First-principles data

Formula; Space group; Case; Functional; Remark; Result; experiment
IrYSr₃O₆; R3̄c; 300 K; r2SCAN; -; "a-axis phonon thermal conductivity κ_ph 4.3 W m⁻¹ K⁻¹; lattice thermal conductivity κ_l in the b direction 4.3 W m⁻¹ K⁻¹; c-axis phonon thermal conductivity k_ph 7.7 W m⁻¹ K⁻¹"; -
Al₂Mg₂Se₅; P3̄m1; 600 K; r2SCAN+rVV10; -; "κ_L 2.8 W m⁻¹ K⁻¹; k_L (no isotope scattering) 2.9 W m⁻¹ K⁻¹; κ_L at 100 nm grain size 2.3 W m⁻¹ K⁻¹; thermal diffusivity α (lattice only) 1.6 mm²/s; constant-volume heat capacity 1.75 MJ/(m³ K); C_v-weighted anharmonic phonon linewidth as % of frequency 4.6"; -
IrCrFeO₆; P3̄1c; 600 K; r2SCAN+U; -; "a-axis phonon thermal conductivity κ_ph 2.9 W m⁻¹ K⁻¹; lattice thermal conductivity κ_l in the b direction 2.9 W m⁻¹ K⁻¹; c-axis phonon thermal conductivity k_ph 3.1 W m⁻¹ K⁻¹"; -
Fe₂Ba₃O₆; I4/mmm; 600 K; r2SCAN+U; -; "a-axis phonon thermal conductivity κ_ph 3.0 W m⁻¹ K⁻¹; lattice thermal conductivity κ_l in the b direction 3.0 W m⁻¹ K⁻¹; c-axis phonon thermal conductivity k_ph 2.1 W m⁻¹ K⁻¹"; -
HfCu₄Te₄; I4̄2m; 600 K; r2SCAN+rVV10; -; "κ_L 1.7 W m⁻¹ K⁻¹; k_L (no isotope scattering) 1.7 W m⁻¹ K⁻¹; κ_L at 100 nm grain size 1.2 W m⁻¹ K⁻¹; thermal diffusivity α (lattice only) 0.99 mm²/s; constant-volume heat capacity 1.70 MJ/(m³ K); C_v-weighted anharmonic phonon linewidth as % of frequency 7.8"; -
CmTeCl; P4/nmm; 600 K; r2SCAN+rVV10; -; "a-axis phonon thermal conductivity κ_ph 1.9 W m⁻¹ K⁻¹; lattice thermal conductivity κ_l in the b direction 1.9 W m⁻¹ K⁻¹; c-axis phonon thermal conductivity k_ph 1.2 W m⁻¹ K⁻¹"; -
CaBaGe; P4/nmm; 600 K; r2SCAN; -; "a-axis phonon thermal conductivity κ_ph 1.0 W m⁻¹ K⁻¹; lattice thermal conductivity κ_l in the b direction 1.0 W m⁻¹ K⁻¹; c-axis phonon thermal conductivity k_ph 0.54 W m⁻¹ K⁻¹"; -
BiScB₂O₆; R3̄; 600 K; r2SCAN; -; "κ_L 2.7 W m⁻¹ K⁻¹; k_L (no isotope scattering) 2.7 W m⁻¹ K⁻¹; κ_L at 100 nm grain size 2.3 W m⁻¹ K⁻¹; thermal diffusivity α (lattice only) 0.85 mm²/s; constant-volume heat capacity 3.11 MJ/(m³ K); C_v-weighted anharmonic phonon linewidth as % of frequency 5.4"; -
gamma-GaSe; -; 600 K; r2SCAN+rVV10; -; "κ_L 7.9 W m⁻¹ K⁻¹; k_L (no isotope scattering) 8.1 W m⁻¹ K⁻¹; κ_L at 100 nm grain size 4.8 W m⁻¹ K⁻¹; thermal diffusivity α (lattice only) 4.8 mm²/s; constant-volume heat capacity 1.66 MJ/(m³ K); C_v-weighted anharmonic phonon linewidth as % of frequency 1.7"; -
ZnLuPO; R3̄m; 600 K; r2SCAN; -; "a-axis phonon thermal conductivity κ_ph 3.5 W m⁻¹ K⁻¹; lattice thermal conductivity κ_l in the b direction 3.5 W m⁻¹ K⁻¹; c-axis phonon thermal conductivity k_ph 2.1 W m⁻¹ K⁻¹"; -
RuLu₆O₁₂; R3̄; 600 K; r2SCAN; "metallic, and in good metals electrons carry most of the heat; the lattice part leaves out scattering by electrons, so may be too high"; "a-axis phonon thermal conductivity κ_ph 1.6 W m⁻¹ K⁻¹; lattice thermal conductivity κ_l in the b direction 1.6 W m⁻¹ K⁻¹; c-axis phonon thermal conductivity k_ph 1.8 W m⁻¹ K⁻¹"; -
AgAlGeTe4; I-4; at 300 K; r2SCAN+rVV10; -; "a-axis phonon thermal conductivity κ_ph 2.5 W m⁻¹ K⁻¹; lattice thermal conductivity κ_l in the b direction 2.5 W m⁻¹ K⁻¹; c-axis phonon thermal conductivity k_ph 2.5 W m⁻¹ K⁻¹"; -
Bi₂PrO₄Cl; P4/mmm; 300 K; r2SCAN; -; "κ_L 5.3 W m⁻¹ K⁻¹; k_L (no isotope scattering) 5.3 W m⁻¹ K⁻¹; κ_L at 100 nm grain size 4.1 W m⁻¹ K⁻¹; thermal diffusivity α (lattice only) 2.6 mm²/s; constant-volume heat capacity 2.02 MJ/(m³ K); C_v-weighted anharmonic phonon linewidth as % of frequency 3.4"; -
orthorhombic CrBiO₃; -; 300 K; r2SCAN+U; -; "κ_L 1.8 W m⁻¹ K⁻¹; k_L (no isotope scattering) 1.8 W m⁻¹ K⁻¹; κ_L at 100 nm grain size 1.7 W m⁻¹ K⁻¹; thermal diffusivity α (lattice only) 0.63 mm²/s; constant-volume heat capacity 2.87 MJ/(m³ K); C_v-weighted anharmonic phonon linewidth as % of frequency 5.8"; -
VZrO₄; C2/m; 300 K; r2SCAN+U; -; "κ_L 6.1 W m⁻¹ K⁻¹; k_L (no isotope scattering) 6.1 W m⁻¹ K⁻¹; κ_L at 100 nm grain size 4.3 W m⁻¹ K⁻¹; thermal diffusivity α (lattice only) 2.6 mm²/s; constant-volume heat capacity 2.36 MJ/(m³ K); C_v-weighted anharmonic phonon linewidth as % of frequency 2.7"; -
ZnSiF₆; R3̄; 300 K; r2SCAN; -; "a-axis phonon thermal conductivity κ_ph 4.4 W m⁻¹ K⁻¹; lattice thermal conductivity κ_l in the b direction 4.4 W m⁻¹ K⁻¹; c-axis phonon thermal conductivity k_ph 6.1 W m⁻¹ K⁻¹"; -
La₂O₂Te; P6₃/mmc; 300 K; r2SCAN; -; "a-axis phonon thermal conductivity κ_ph 7.3 W m⁻¹ K⁻¹; lattice thermal conductivity κ_l in the b direction 7.3 W m⁻¹ K⁻¹; c-axis phonon thermal conductivity k_ph 7.2 W m⁻¹ K⁻¹"; -
matlockite-type SrBrF; P4/nmm; 600 K; r2SCAN; -; "a-axis phonon thermal conductivity κ_ph 1.6 W m⁻¹ K⁻¹; lattice thermal conductivity κ_l in the b direction 1.6 W m⁻¹ K⁻¹; c-axis phonon thermal conductivity k_ph 0.89 W m⁻¹ K⁻¹"; -
ZrBa₄As₄; P4₂/nmc; 300 K; r2SCAN+rVV10; -; "a-axis phonon thermal conductivity κ_ph 1.3 W m⁻¹ K⁻¹; lattice thermal conductivity κ_l in the b direction 1.3 W m⁻¹ K⁻¹; c-axis phonon thermal conductivity k_ph 1.3 W m⁻¹ K⁻¹"; -
orthorhombic Ca₂Si; Pnma; 600 K; r2SCAN; -; "κ_L 1.4 W m⁻¹ K⁻¹; k_L (no isotope scattering) 1.4 W m⁻¹ K⁻¹; κ_L at 100 nm grain size 1.2 W m⁻¹ K⁻¹; thermal diffusivity α (lattice only) 0.91 mm²/s; constant-volume heat capacity 1.48 MJ/(m³ K); C_v-weighted anharmonic phonon linewidth as % of frequency 4.8"; -
Sr2EuRuO6; P21/c; at 600 K; r2SCAN; -; "κ_L 1.7 W m⁻¹ K⁻¹; k_L (no isotope scattering) 1.7 W m⁻¹ K⁻¹; κ_L at 100 nm grain size 1.5 W m⁻¹ K⁻¹; thermal diffusivity α (lattice only) 0.62 mm²/s; constant-volume heat capacity 2.81 MJ/(m³ K); C_v-weighted anharmonic phonon linewidth as % of frequency 6.2"; -
delta-Al₃Pd₂; P3̄m1; 600 K; r2SCAN; "metallic, and in good metals electrons carry most of the heat; the lattice part leaves out scattering by electrons, so may be too high"; "a-axis phonon thermal conductivity κ_ph 4.2 W m⁻¹ K⁻¹; lattice thermal conductivity κ_l in the b direction 4.2 W m⁻¹ K⁻¹; c-axis phonon thermal conductivity k_ph 4.5 W m⁻¹ K⁻¹"; -
InBaIO₆; P312; 600 K; r2SCAN; -; "a-axis phonon thermal conductivity κ_ph 2.3 W m⁻¹ K⁻¹; lattice thermal conductivity κ_l in the b direction 2.3 W m⁻¹ K⁻¹; c-axis phonon thermal conductivity k_ph 1.6 W m⁻¹ K⁻¹"; -
Ru₂Lu₂O₇; Fd3̄m; 300 K; r2SCAN; -; "κ_L 3.6 W m⁻¹ K⁻¹; k_L (no isotope scattering) 3.6 W m⁻¹ K⁻¹; κ_L at 100 nm grain size 2.4 W m⁻¹ K⁻¹; thermal diffusivity α (lattice only) 1.3 mm²/s; constant-volume heat capacity 2.78 MJ/(m³ K); C_v-weighted anharmonic phonon linewidth as % of frequency 3.9"; -
Ta₂Mg₃O₈; C2/c; 300 K; r2SCAN; -; "κ_L 5.3 W m⁻¹ K⁻¹; k_L (no isotope scattering) 5.3 W m⁻¹ K⁻¹; κ_L at 100 nm grain size 3.4 W m⁻¹ K⁻¹; thermal diffusivity α (lattice only) 2.1 mm²/s; constant-volume heat capacity 2.47 MJ/(m³ K); C_v-weighted anharmonic phonon linewidth as % of frequency 1.9"; -
AlLaO₃; Imma; 300 K; r2SCAN; -; "a-axis phonon thermal conductivity κ_ph 11 W m⁻¹ K⁻¹; lattice thermal conductivity κ_l in the b direction 9.3 W m⁻¹ K⁻¹; c-axis phonon thermal conductivity k_ph 10 W m⁻¹ K⁻¹"; AlLaO3 (R-3c): thermal conductivity 0.32 W/(cm K), or 32 W/(m K) (single crystal, substrate at superconducting YBCO bolometer operating temperature), thermal conductivity 9 W/(m K) (295 K)
Mn₂O₃F; Amm2; 300 K; r2SCAN+U; -; "κ_L 25 W m⁻¹ K⁻¹; k_L (no isotope scattering) 25 W m⁻¹ K⁻¹; κ_L at 100 nm grain size 16 W m⁻¹ K⁻¹; thermal diffusivity α (lattice only) 8.5 mm²/s; constant-volume heat capacity 2.97 MJ/(m³ K); C_v-weighted anharmonic phonon linewidth as % of frequency 1.0"; -
ZrLa₂SrO₆; R3; 300 K; r2SCAN; -; "κ_L 4.6 W m⁻¹ K⁻¹; k_L (no isotope scattering) 4.6 W m⁻¹ K⁻¹; κ_L at 100 nm grain size 2.7 W m⁻¹ K⁻¹; thermal diffusivity α (lattice only) 2.1 mm²/s; constant-volume heat capacity 2.17 MJ/(m³ K); C_v-weighted anharmonic phonon linewidth as % of frequency 2.9"; -
SrZnO2; R-3m; at 300 K; r2SCAN; -; "κ_L 12 W m⁻¹ K⁻¹; k_L (no isotope scattering) 12 W m⁻¹ K⁻¹; κ_L at 100 nm grain size 7.2 W m⁻¹ K⁻¹; thermal diffusivity α (lattice only) 6.3 mm²/s; constant-volume heat capacity 1.85 MJ/(m³ K); C_v-weighted anharmonic phonon linewidth as % of frequency 2.0"; -
CuGeF6; P-1; at 600 K; r2SCAN; -; "κ_L 2.7 W m⁻¹ K⁻¹; k_L (no isotope scattering) 2.7 W m⁻¹ K⁻¹; κ_L at 100 nm grain size 2.5 W m⁻¹ K⁻¹; thermal diffusivity α (lattice only) 0.80 mm²/s; constant-volume heat capacity 3.34 MJ/(m³ K); C_v-weighted anharmonic phonon linewidth as % of frequency 6.5"; -
Tb₂SiO₄Se; Pbcm; 600 K; r2SCAN; -; "κ_L 1.6 W m⁻¹ K⁻¹; k_L (no isotope scattering) 1.6 W m⁻¹ K⁻¹; κ_L at 100 nm grain size 1.4 W m⁻¹ K⁻¹; thermal diffusivity α (lattice only) 0.60 mm²/s; constant-volume heat capacity 2.67 MJ/(m³ K); C_v-weighted anharmonic phonon linewidth as % of frequency 3.5"; -
Ca₂Ge₇O₁₆; P4̄b2; 600 K; r2SCAN; -; "κ_L 1.7 W m⁻¹ K⁻¹; k_L (no isotope scattering) 1.7 W m⁻¹ K⁻¹; κ_L at 100 nm grain size 1.6 W m⁻¹ K⁻¹; thermal diffusivity α (lattice only) 0.54 mm²/s; constant-volume heat capacity 3.11 MJ/(m³ K); C_v-weighted anharmonic phonon linewidth as % of frequency 3.4"; -